DFT results

Ru5RhAl6 (space group Cmmm)
functional: PET-OMat-S (machine-learned potential)
atomic volume: 13.5 Å^3/atom

WRh2Al (space group P4/mmm, tetragonal)
functional: DFT-HSE06
atomic volume: 13.7 Å^3/atom

C6H4S4 (space group P21/c, monoclinic), at 3 GPa
functional: r2SCAN+D3(BJ)
atomic volume: 11.7 Å^3/atom
measured: C6H4S4 (P21/c) at ambient pressure: volume 13.96 Å³/atom (150 K, diffraction)

In3AuAl3Ge2 (space group P-62m, hexagonal), -2.4% biaxial strain in the (10-10) plane
functional: DFT-PBEsol
atomic volume: 19.5 Å^3/atom

zirconium disulfide (space group P63mc, hexagonal), +1% biaxial strain in the (0001) plane
functional: HSE06+D3
atomic volume: 23.8 Å^3/atom

anti-CdI2-type dititanium oxide (space group P-3m1, trigonal)
functional: CHGNet 0.3.0 (machine-learned potential)
atomic volume: 12.5 Å^3/atom

ScRh4In3 (space group R-3m, rhombohedral)
functional: HSEsol
atomic volume: 15.9 Å^3/atom

monoclinic bismuth manganite (space group C2/c, monoclinic), spins alternating (100) planes
functional: DFT-PBEsol
atomic volume: 11.8 Å^3/atom

Cs3RbGa4H4 (space group Pm, monoclinic)
functional: SevenNet-0 (machine-learned potential)
atomic volume: 37.3 Å^3/atom

Fe3Al (space group Fm-3m), -2% biaxial strain in the (111) plane
functional: DFT-r2SCAN
remark: doubtful
atomic volume: 11.8 Å^3/atom

Ba4NiTaO8 (space group Cmmm)
functional: DFT-r2SCAN
atomic volume: 15.5 Å^3/atom

Ru2CoNiAl4 (space group P4mm, tetragonal)
functional: HISS+SOC
atomic volume: 12.2 Å^3/atom

PdFe5B2 (space group Immm, orthorhombic)
functional: MACE-MPA-0 (machine-learned potential)
atomic volume: 10.8 Å^3/atom

B2 plutonium monosulfide
functional: vdW-DF2
atomic volume: 23.2 Å^3/atom
measured: PuS (Fm-3m): volume 21.14 Å³/atom (diffraction)

Sc5Co4In (space group P4/mmm, tetragonal)
functional: HSE03
remark: doubtful
atomic volume: 17.8 Å^3/atom

MnIn2SnO6 (space group R3, rhombohedral), -1.5% biaxial strain in the (10-10) plane
functional: PET-OMat-S (machine-learned potential)
atomic volume: 12.7 Å^3/atom